1. zircon-type BiVO4: Meep, on r2SCAN+U with the gap of HSE06 extinction ratio of the wire-grid polariser at a wavelength of 193 nm 39.5 dB, wire-grid transmission for the passed polarisation at 193 nm 18 %
2. K8Ba4Y4Se11SI3Br (Pm, no. 6): r2SCAN formation enthalpy -2.02 eV per atom
3. Ga2Te5 (P4/nnc, no. 126): HSE06 calculated direct band gap 1.10 eV [experimental value: Ga2Te5 (I4/m): smallest direct gap 1.36 eV (film, optical absorption corrected for scattering)]
4. Ca2OBr2 (P21/c, no. 14): r2SCAN magnetic moment 0.00 μB per atom
5. Nb3W (Fm-3m, no. 225), (210) facet: PBEsol work function 4.06 eV
6. ScSbTe (P4/nmm, no. 129): r2SCAN+rVV10 volumetric mass density 6.45 g/cm^3, energy relative to the most stable decomposition products 53 meV atom⁻¹, cohesive energy of the solid 4.17 eV per atom, density of states at the Fermi level 0.17 per eV per atom
7. K2BaNiV2O8 (P-3m1, no. 164): r2SCAN+rVV10 formation enthalpy -2.58 eV per atom
8. GaSiAsSe (R3m): HSE06 calculated VBM–CBM gap 1.39 eV
9. CuAl4 (Cmmm, no. 65): r2SCAN volumetric mass density 3.54 g/cm^3, energy relative to the most stable decomposition products 108 meV atom⁻¹, cohesive energy of the solid 3.67 eV per atom, density of states at the Fermi level 0.37 per eV per atom
10. ZrMoN2 (Pnma, no. 62): r2SCAN formation enthalpy -1.28 eV per atom
11. Lu2ZrO5 (Cmc21): r2SCAN0 (remark: without LO-TO splitting) ω_max(Γ) 713 cm^-1
12. DyTa3S6 (P6322, no. 182), (0001) facet: r2SCAN surface formation energy 1.08 J/m2
13. BiInO3 (R3c, no. 161): r2SCANh mean atomic volume 14.4 Å³/atom [experimental value: BiInO3 (Pna21): volume 13.99 Å³/atom (diffraction)]
14. TiNb2V2O6 (Cmcm, no. 63), (310) facet: r2SCAN+U ionization potential (IP) 3.53 eV
15. alpha-SnSe (Pnma, no. 62): HSE06 formation enthalpy -0.43 eV per atom [experimental value: formation enthalpy -88.7 kJ/mol]
16. Cu2CdZnTe4 (Pmn21, no. 31): r2SCAN formation enthalpy -0.26 eV per atom